Simulation summary

| Formula | Symmetry | Case | Functional | Remark | Result | experimental value |
|---|---|---|---|---|---|---|
| NbPt2Ta | C2/m | +1.6% biaxial strain in the (001) plane | DFT (PBEsol) | - | N(E) within ~0.2 eV of E_F 0.821 states/eV per atom; E(ε) − E(0) 12.23 meV atom⁻¹; mean in-plane stress σ_∥ (positive = tensile) 7.372 GPa | - |
| Cs2Pt3Se4 | Fmmm | - | DFT (r2SCAN) | - | volume 29.9 A^3/atom | - |
| MgHg3SeTe3 | R3m | +1.6% biaxial strain in the (0001) plane, other dimensions held | DFT (PBEsol) | - | computed band-gap energy 0.00 eV | - |
| GeSi3TiV | C2 | - | DFT (PBEsol) | - | E_form -0.54 eV atom⁻¹ | - |
| Cu2InO2ScTe2 | P4mm | at 5 GPa | DFT (r2SCAN) | - | N(E) within ~0.2 eV of E_F 0.217 states/eV per atom | - |
| LiSSbSe | Pm | +1.5% shear strain between [001] and [010] | DFT (LDA) | doubtful: the gap is so narrow that the bands may be crossed or inverted | computed band-gap energy 0.07 eV | - |
| BaCa2Mg | P4/mmm | - | DFT (PBEsol) | - | computed band-gap energy 0.00 eV | - |
| Cd3S4Se2Zn3 | P3m1 | - | Stillinger-Weber (force field) | - | elastic stiffness coefficient c44 32.18 GPa; Hill-averaged Poisson ratio 0.276; longitudinal wave speed c_L in a polycrystal 4.928 km s⁻¹; polycrystalline shear wave velocity 2.743 km s⁻¹; Debye temperature from elastic wave velocities 318.7 K | - |
| Nb2Si | I4/mcm | - | MS0 | - | N(E) within ~0.2 eV of E_F 0.613 states/eV per atom | - |
| yttrium sesquisulfide | P-3m1 | - | r2SCAN+D3(BJ) | - | volume 25.1 A^3/atom | Y2S3 (P21/m): volume = 23.57 Å³/atom (293 K, diffraction) |
| F4H2InK | I422 | - | PET-MAD-S 1.6 (machine-learned potential) | without LO-TO splitting | ω_max(Γ) 1445 1/cm | - |
| lead tetroxide | Pbam | - | DFT (r2SCAN) | - | E_form -1.14 eV atom⁻¹ | Pb3O4 (tetragonal, P42/mbc): formation enthalpy = -734.7 kJ/mol, or -1.088 eV/atom (298 K) |
| Ag2ZrCl6 | R-3 | - | HSE06+D3(BJ) | doubtful | conduction-band effective mass 1.60 m_e | - |
| Zr2PtAl3 | P3m1 | - | DFT (r2SCAN) | - | E_form -0.29 eV atom⁻¹ | - |
| Mg8SSeTe6 | Pm | -2% uniaxial strain along [010] | PET-MAD-S 1.6+D3(BJ) (machine-learned potential) | without LO-TO splitting | ω_max(Γ) 331 1/cm | - |
| magnesium tungsten oxide | C2/c | - | r2SCAN+rVV10 | - | lattice parameter along the a axis 6.269 Å; b-axis length 12.00 Å; cell length c 4.829 Å; crystallographic density D_x 6.460 g/cm3; average nearest-neighbor distance 1.845 Å; cell angle beta (conventional cell) 129.6 deg | MgWO4 (P2/c): density = 6.89 g/cm³ |
| Ba4BiTeSBr | I-4m2 | - | DFT (r2SCAN) | - | conduction-band effective mass 0.38 m_e | - |
| Al3Co2Mn | Cmmm | - | DFT (r2SCAN) | not the ground state | crystallographic density D_x 5.738 g/cm3; average nearest-neighbor distance 2.474 Å; lattice parameter along the a axis 4.131 Å; b-axis length 12.40 Å; cell length c 2.867 Å; average Co-site bond length (12 nearest neighbors) 2.620 Å | - |
| GaSeH | P1 | - | GW (G0W0 from HSE06) | - | computed E_g^dir 3.198 eV | - |
| ScZrF6 | Fm-3m | - | DFT (r2SCAN) | - | volume 17.5 A^3/atom | - |
| Ag2BeGeS4 | I-4 | +1.12% shear strain between [110] and [001] | DFT (PBEsol) | without LO-TO splitting | ω_max(Γ) 527 1/cm | - |
| wurtzite boron monophosphide | P63mc | - | DFT (PBEsol) | - | elastic stiffness coefficient c44 133.7 GPa; Hill-averaged Poisson ratio 0.135; longitudinal wave speed c_L in a polycrystal 11.37 km s⁻¹; polycrystalline shear wave velocity 7.388 km s⁻¹; Debye temperature from elastic wave velocities 1067 K | BP (F-43m): Poisson's ratio = 0.19, Debye temperature = 985 K |
| Al4IrPd2 | Cmmm | - | rev-vdW-DF2 | - | N(E) within ~0.2 eV of E_F 0.294 states/eV per atom | - |
| NbPtSi | P4/nmm | - | hybrid DFT (HSE06) | - | volume 15.3 A^3/atom | NbPtSi (Pnma): volume = 15.00 Å³/atom (diffraction) |